## YGa3N4 in Pm-3m, on the lattice of YSc3N4
DFT (LDA) results
bulk modulus: 132 GPa

## HfNbTi2O8 in Pm, +3.6% shear strain between [100] and [010]
DFT-PBEsol results
remark: doubtful
density of states within about 0.4 eV of the Fermi level: 0.338 states/eV per atom
spin polarisation near the Fermi level: 31.95 %

## Te in P3121, No. 152
DFT-PBE results
volume: 34.0 Å³ per atom
experiment: volume = 33.99 Å³/atom (diffraction)

## Ba2AsSbS6 in Fm-3m
DFT (LDA) results
calculated band gap: 0.00 eV

## Cd2B2O5 in P-1, No. 2, (010) in-plane biaxial strain of +0.5%
DFT-PBE results
energy relative to the unstrained cell: 0.248 meV/atom
mean in-plane stress, positive in tension: 0.729 GPa

## Cs2NaCoF6 in Fm-3m, No. 225, uniaxially strained by -1.5% along [111]
PET-OMat-S (machine-learned potential) results
energy relative to the unstrained cell: 0.705 meV/atom
uniaxial stress, positive in tension: -0.885 GPa

## Ge2SbScTe5 in P3m1, No. 156
hybrid DFT (HSE06) results
calculated band gap: 0.62 eV

## AlYO3 in P3m1, No. 156
PBE+D3(BJ) results
formation energy: -3.09 eV per atom
experiment: AlYO3 (perovskite, Pnma): formation enthalpy = -1813.4 kJ/mol (298 K)

## Ga2AlN3 in P3m1, No. 156, 33% unlike-species pairs, P3m1 ordering
SCAN results
calculated band gap: 3.01 eV
experiment: Ga2AlN3 (alloy, P63mc): band gap = 4.09 eV (film, photoluminescence peak)

## GeSi6C in Pm, No. 6, uniaxially strained by +2.4% along [010]
DFT (r2SCAN) results
density of states within about 0.2 eV of the Fermi level: 0.061 states/eV per atom

## In2GaAl3As6 in Cm, No. 8
DFT-PBE results
formation energy: -0.37 eV per atom

## Ge3Si3N8 in Pm, No. 6, uniaxially strained by -0.5% along [100]
DFT-PBE results
volume: 11.6 Å³ per atom